Simulation summary

As measured, NaRhO2 (R-3m) has a volume of 10.75 Å³/atom (diffraction). Calculations on NaRhO<sub>2</sub> [R3m, No. 160] with revTPSS yield an atomic volume of 11.1 Å³/atom.

Calculations on Sr5ZnO6 [C2/m] with GGA-PBEsol (remark: doubtful: two programs disagree under PBEsol) yield a reciprocal of the direction-averaged inverse hole effective mass of 1.099 m0.

Calculations on GaAl<sub>2</sub>BP<sub>4</sub> [Pmm2, No. 25] (under an applied pressure of 4.5 GPa) with r²SCAN yield an atomic volume of 17.3 Å³/atom.

With LAK, we obtain for SrPdAl<sub>3</sub> [I4mm, No. 107] ([001]–[110] shear strain: +2.25%) a calculated bandgap of 0.00 eV.